With PW91, we obtain for Si2CGe in P-4m2 a density of states N(E) averaged over approximately EF ± 0.2 eV of 0.216 states/eV per atom and a mean carrier speed at the Fermi energy of 5.016 10⁵ m/s. With r2SCAN, we obtain for rock-salt TiN ([001] axis strained uniaxially by +0.8%) a density of states N(E) averaged over approximately EF ± 0.2 eV of 0.400 states/eV per atom and a mean carrier speed at the Fermi energy of 7.393 10⁵ m/s. In experiments on Co (cubic close-packed (fcc), nanocrystalline, Fm-3m), the ordered moment is 1.8 μB (film, 21.6 nm, for Co, 300 K, SQUID magnetometry). Calculations on fcc Co ([110] axis strained uniaxially by -1.5%) with r2SCAN yield a density of states N(E) averaged over approximately EF ± 0.2 eV of 0.711 states/eV per atom, a mean carrier speed at the Fermi energy of 5.245 10⁵ m/s, a spin polarization P close to the Fermi level of -67.03 % and a largest atomic spin magnetic moment of 1.949 Bohr magnetons. With rev-vdW-DF2, we obtain for AlBNAs in P3m1 (on the lattice of AlBNP) (remark: doubtful) a density of states N(E) averaged over approximately EF ± 0.2 eV of 0.217 states/eV per atom. With LDA, we obtain for a sheet of TaWS4 a density of states N(E) averaged over approximately EF ± 0.2 eV of 0.419 states/eV per atom. Calculations on TaMoS4 in Cm (-0.75% (100) biaxial strain) with LDA yield a density of states N(E) averaged over approximately EF ± 0.2 eV of 0.453 states/eV per atom, an energy relative to the unstrained structure of 1.768 meV atom⁻¹ and a half-trace of the in-plane stress tensor (compression negative) of -2.167 GPa. Calculations on VB in Fm-3m with PBEsol yield a density of states N(E) averaged over approximately EF ± 0.2 eV of 0.268 states/eV per atom, a mean carrier speed at the Fermi energy of 4.419 10⁵ m/s, a Voigt–Reuss–Hill shear modulus of 151.9 GPa, an E_VRH of 378.5 GPa, an elastic stiffness constant C11 of 592.8 GPa and an elastic stiffness constant C12 of 76.55 GPa. Calculations on Ga2Al2N3As in P3m1 with PBE yield a density of states N(E) averaged over approximately EF ± 0.2 eV of 0.151 states/eV per atom. Calculations on LiAg2Al in P4/mmm with PBE+SOC yield a density of states N(E) averaged over approximately EF ± 0.2 eV of 0.255 states/eV per atom and a mean carrier speed at the Fermi energy of 12.07 10⁵ m/s. Calculations on MgAl2 in I4/mmm (at 4 GPa) with PBEsol yield a density of states N(E) averaged over approximately EF ± 0.2 eV of 0.386 states/eV per atom and a mean carrier speed at the Fermi energy of 10.70 10⁵ m/s. With revTPSS, we obtain for CuNi2AgAl4 in P4/mmm a density of states N(E) averaged over approximately EF ± 0.2 eV of 0.224 states/eV per atom. Calculations on NbMoN2 in P-3m1 (-4.5% uniaxial strain along [0001], other dimensions held) with PBEsol yield a density of states N(E) averaged over approximately EF ± 0.2 eV of 0.363 states/eV per atom, a mean carrier speed at the Fermi energy of 6.362 10⁵ m/s, an energy relative to the unstrained structure of 58.46 meV atom⁻¹ and an applied uniaxial stress (σ > 0 for tension) of -42.22 GPa. With PBE+SOC, we obtain for WMoN2 in P-3m1 (under 16 GPa pressure) a density of states N(E) averaged over approximately EF ± 0.2 eV of 0.428 states/eV per atom and a mean carrier speed at the Fermi energy of 7.444 10⁵ m/s. With LAK, we obtain for ScRuGe in P-62m (-2.4% biaxial strain in the (0001) plane) (remark: doubtful) a density of states N(E) averaged over approximately EF ± 0.2 eV of 0.283 states/eV per atom and an energy relative to the unstrained structure of 17.02 meV atom⁻¹. With rSCAN, we obtain for NbMoSe3Te in P3m1 a density of states N(E) averaged over approximately EF ± 0.2 eV of 0.463 states/eV per atom. Calculations on VNb2GeSi5 in I4mm with r2SCAN yield a density of states N(E) averaged over approximately EF ± 0.2 eV of 0.327 states/eV per atom. With WC, we obtain for Ge2SbGaTe5 in P3m1 a density of states N(E) averaged over approximately EF ± 0.2 eV of 0.299 states/eV per atom. With AM05, we obtain for YAgSi in P-62m a density of states N(E) averaged over approximately EF ± 0.2 eV of 0.165 states/eV per atom. With LDA, we obtain for Ti4CN3 in Cmmm (+1% (001) biaxial strain) a density of states N(E) averaged over approximately EF ± 0.2 eV of 0.344 states/eV per atom, an energy relative to the unstrained structure of 3.740 meV atom⁻¹ and a half-trace of the in-plane stress tensor (compression negative) of 6.433 GPa. Calculations on TaSi2 in I4/mmm with PBEsol yield a density of states N(E) averaged over approximately EF ± 0.2 eV of 0.274 states/eV per atom and a mean carrier speed at the Fermi energy of 7.687 10⁵ m/s. Calculations on Nb2AlC MAX phase in P63/mmc with r2SCAN+rVV10 yield a density of states N(E) averaged over approximately EF ± 0.2 eV of 0.378 states/eV per atom. With r2SCAN, we obtain for FeCo3PtNi3 in P4mm ([001] axis strained uniaxially by +2%) a density of states N(E) averaged over approximately EF ± 0.2 eV of 0.804 states/eV per atom, a spin polarization P close to the Fermi level of -67.34 % and a largest atomic spin magnetic moment of 3.245 Bohr magnetons. Calculations on L21 Rh2CuSn (+3.6% (001) biaxial strain) with WC yield a density of states N(E) averaged over approximately EF ± 0.2 eV of 0.394 states/eV per atom and a mean carrier speed at the Fermi energy of 5.241 10⁵ m/s. Calculations on AlCu in R-3m with optB88-vdW yield a density of states N(E) averaged over approximately EF ± 0.2 eV of 0.333 states/eV per atom and a mean carrier speed at the Fermi energy of 9.704 10⁵ m/s. Calculations on TaAl in Cmmm with WC yield a density of states N(E) averaged over approximately EF ± 0.2 eV of 0.368 states/eV per atom. Calculations on HfTaNb2N4 in C2/m ([100] axis strained uniaxially by +1%) with PBE yield a density of states N(E) averaged over approximately EF ± 0.2 eV of 0.309 states/eV per atom, an energy relative to the unstrained structure of 0.929 meV atom⁻¹ and an applied uniaxial stress (σ > 0 for tension) of 2.834 GPa. Calculations on TiS in P6_3/mmc with PBEsol yield a density of states N(E) averaged over approximately EF ± 0.2 eV of 0.608 states/eV per atom and a mean carrier speed at the Fermi energy of 2.705 10⁵ m/s. With LAK, we obtain for Co2Si in P63/mmc (at 16 GPa) a density of states N(E) averaged over approximately EF ± 0.2 eV of 0.624 states/eV per atom. Calculations on Ce3Tl in Pm-3m with PBEsol yield a density of states N(E) averaged over approximately EF ± 0.2 eV of 3.300 states/eV per atom, a mean carrier speed at the Fermi energy of 1.247 10⁵ m/s, a spin polarization P close to the Fermi level of 37.49 % and a largest atomic spin magnetic moment of 0.647 Bohr magnetons. Calculations on PbSiGe2 in R3m (in the SnSiGe2 lattice) with PBE yield a density of states N(E) averaged over approximately EF ± 0.2 eV of 0.123 states/eV per atom. With PBEsol, we obtain for SrNi2Ag3 in P6/mmm (remark: doubtful) a density of states N(E) averaged over approximately EF ± 0.2 eV of 0.554 states/eV per atom. Calculations on Ti2TaAl3 in Pmmm (+3% (100) biaxial strain, out-of-plane dimension fixed) with revTPSS yield a density of states N(E) averaged over approximately EF ± 0.2 eV of 0.670 states/eV per atom.